First-principles data

formula; space group; system; theory; remark; result; experimental value
HfSn3O8; I-42m; -; optB88-vdW; -; mean electron effective mass 0.23 m_e; -
AgTiAl2; P-6m2; -; EAM (force field); doubtful: it relaxed to a cell whose proportions differ from the given one's by over 8%; "shear modulus (Hill average) 25.19 GPa; Young's modulus (Hill average) 68.95 GPa; elastic constant C11 130.6 GPa; elastic constant C12 74.42 GPa; elastic constant C13 54.97 GPa; elastic constant C33 156.3 GPa"; -
ScTaCd2As2; F222; -; PET-OMAD-S (machine-learned potential); without LO-TO splitting; highest zone-center phonon frequency 296 cm-1; -
SrPt2As2; P4/nmm; -1.6% biaxial strain parallel to (100); DFT-PBEsol; doubtful; energy relative to the unstrained cell 4.737 meV/atom; -
RbK5Cr2O7; Pc; -; DFT-r2SCAN; -; largest spin moment on one atom 1.790 μB; -
ordered In0.75Al0.25P; R3m; -1% biaxial strain parallel to (0001); DFT-PBEsol; without LO-TO splitting; highest zone-center phonon frequency 432 cm-1; -
Mn3S2Se; I-4m2; FM; revPBE; -; net magnetic moment 2.5 μB/atom; -
Ag3In4Bi; Pm; -; PET-OMat-S (machine-learned potential); -; volume 24 Å³/atom; -
PtNi6; C2/m; ferromagnetic (010) planes stacked antiferromagnetically; DFT-PBEsol; -; volume 11 Å³/atom; -
Ga4AsN3; P-43m; -; DFT-PBEsol; -; "density 5.946 g/cm³; mean distance to the nearest neighbour 2.053 Å; lattice constant a 4.799 Å; mean distance from the Ga site to its 3 nearest neighbours 2.022 Å"; -
GeSi2N4; R3m; -; DFT (LDA); -; volume 9 Å³/atom; -
ordered ZnZr0.5Ti0.5O3; C2/m; (001)-plane biaxial strain: +2%, cell clamped out of plane; PET-OMat-S (machine-learned potential); -; "energy relative to the unstrained cell 9.995 meV/atom; mean in-plane stress, positive in tension 6.059 GPa"; -
Hf2NbTi5Si8; Pmm2; -; optB88-vdW; -; density of states within about 0.4 eV of the Fermi level 0.581 states/eV per atom; -
Pb4S2SeTe; Cmmm; -; DFT-PBE; -; formation energy -0.5 eV/atom; -
YAlPAs; R3m; same cell size and shape as InAlPAs; HSE06@PBE; -; calculated smallest direct gap 2.564 eV; -
ordered Ga1.5Al0.5O3; R3; -; DFT-PBEsol; -; mean electron effective mass 0.27 m_e; -
Ni3Sn; Pmmn; -; DFT-PBE; -; volume 13 Å³/atom; Ni3Sn (Fm-3m): volume = 13.37 Å³/atom (diffraction)
Ca2TiPbO6; P4/mmm; -; DFT-PBE; -; mean electron effective mass 0.18 m_e; -
ordered PdGe0.5Si0.5; P4mm; strained +1.5% in shear between [110] and [001]; revTPSS; -; "density of states within about 0.2 eV of the Fermi level 0.253 states/eV per atom; mean Fermi velocity 7.229 10⁵ m/s"; -
Sc2CH2; I-4m2; -; PET-OMAD-S (machine-learned potential); -; volume 17 Å³/atom; -
ordered W0.25Mo0.75Te2; Imm2; -; rVV10; -; formation energy -0.1 eV/atom; -
hexagonal WC; P-6m2; -3% biaxial strain parallel to (0001); DFT-PBEsol; -; "lattice constant a 2.814 Å; lattice constant c 2.865 Å; density 16.55 g/cm³; mean distance to the nearest neighbour 2.166 Å; shortest distance from W to its first shell of neighbours 2.166 Å; longest distance from W to its first shell of neighbours 2.166 Å"; "unstrained WC (P-6m2): density = 15.7 g/cm³ (pore-free); unstrained WC (hexagonal, P-6m2): a = 2.906, c = 2.838 Å (X-ray diffraction)"
C54 TiSi2; Fddd; -; SevenNet-l3i5 (machine-learned potential); -; volume 14 Å³/atom; volume = 14.14 Å³/atom (diffraction)
KBi2; Fd-3m; -; DFT-PBE; doubtful; density of states within about 0.2 eV of the Fermi level 0.624 states/eV per atom; -